At the r2SCAN+rVV10 level, the IrTe3(102) surface (space group Pnnm, orthorhombic) shows a surface energy of 0.72 J/m².
Experimentally, Sn0.75Ge0.25S (Pnma) has a smallest direct gap of 1.31 eV (nanostructure, diffuse reflectance) and a band gap of 1.27 eV (nanostructure, diffuse reflectance). At the r2SCANh level, ordered Sn0.75Ge0.25S (space group R3, rhombohedral) shows a calculated least direct gap of 2.07 eV, a calculated band gap with spin-orbit coupling of 2.00 eV, a density of 4.69 g/cm³ and an energy above competing phases of 37 meV/atom.